First-principles data

KO3Br (R3m, No. 160), (11-20) slab, 11.8 Å thick layer / r²SCAN+D3(BJ)-ATM / calculated minimum direct band gap: 4.508 eV
ordered Ge0.875Si0.125 (C2/m, No. 12), (110) slab, H-terminated 13.0 Å slab / r²SCAN / calculated minimum direct band gap: 0.850 eV
CaZn2Sb2 (P-3m1), (11-20) surface, 4.4 Å film / GGA-PBE / calculated minimum direct band gap: 1.589 eV; vs measured: bulk CaZn2Sb2 (P-3m1): band gap 0.26 eV (polycrystal, thermal gap from the Seebeck maximum)
antimony selenide (Sb2Se3) (Pnma, No. 62), two-dimensional (2D) nanosheet, layer count 2 / HSE03 / calculated minimum direct band gap: 1.220 eV; vs measured: bulk Sb2Se3 (orthorhombic, Pnma): smallest direct gap 1.17 eV (298 K)
MoSiC2 (P63mc, No. 186), (11-20) slab, 6.1 Å thick layer / LDA (remark: doubtful: the gap is so narrow that the bands may be crossed or inverted) / calculated minimum direct band gap: 0.192 eV
YSc2N3 (C2/m) / PBE0 / calculated minimum direct band gap: 2.400 eV
BiSbI6 (R3, No. 146) / HSE06@PBE / calculated minimum direct band gap: 2.710 eV
GaAlN2 (P3m1), (11-20) surface, 7.9 Å film / HSE06@PBE / calculated minimum direct band gap: 3.284 eV